At the a Pourbaix diagram (r²SCAN, with tabulated energies of ions and oxides) level, Fe4AlGe in C2/m (pH: 7) shows a Pourbaix decomposition energy at pH 7 and 0 V of 1.07 eV per atom, a fraction of non-O, non-H atoms dissolved or released as gas at pH 7 and 0 V of 75 % and a volume ratio of oxygen-containing solid products to the parent phase at pH 7 and 0 V of 0.7.
At the HSE06 level, MgAg2SiS4 in I-42m shows a valence band complexity factor Nv*K* from HSE06 of 3.3, a hole mass mh along the lowest-mass direction with the HSE06 hybrid functional of 0.91 m₀, a largest principal hole effective mass (HSE06) of 22.92 m₀, a minimum vertical separation between the two highest valence bands near the VBM (HSE06) of 0.03 eV, an assured p-type complexity factor at the HSE06 level of 2.1 and an assured DOS mass md* for holes from HSE06 of 2.52 m₀.
At the r2SCAN level, Zr2N in P-3m1 shows a D_calc of 6.65 g/cm^3, an atomization energy per atom of 6.73 eV per atom and a total density of states (TDOS) at EF of 0.634 per eV per atom.
At the r²SCAN+rVV10 level, BiAuPd2 in Fm-3m shows a net magnetization of 0.00 μ_B/atom.
According to r2SCAN, the Au7Sb(111) surface in Fm-3m has a surface energy σ of 0.67 J/m².
At the r2SCAN level, Rh5Ca2B4 in Fmmm shows a net magnetization of 0.00 μ_B/atom.
According to r2SCAN, Sr3CaHf4O12 in Pm has an E_f of -3.65 eV per atom.
At the r2SCAN level, LaY7Pd40Sn8 in I4/mmm shows a net magnetization of 0.00 μ_B/atom.
At the r2SCAN level, the Rh2Sr2Si(20-1) surface in C2/c shows a work function of 2.85 eV.
At the r2SCAN level, ZnNi3Si2 in P1 shows a net magnetization of 0.00 μ_B/atom.
According to TASK, Sr2Sc2(B2O5)(BO3)2 in P-1 has a computed band-gap energy of 5.71 eV.
At the r²SCAN+U level, NiCu15Lu16O48 in P-1 shows a shear elastic modulus of 71 GPa and a Young's modulus of 185 GPa.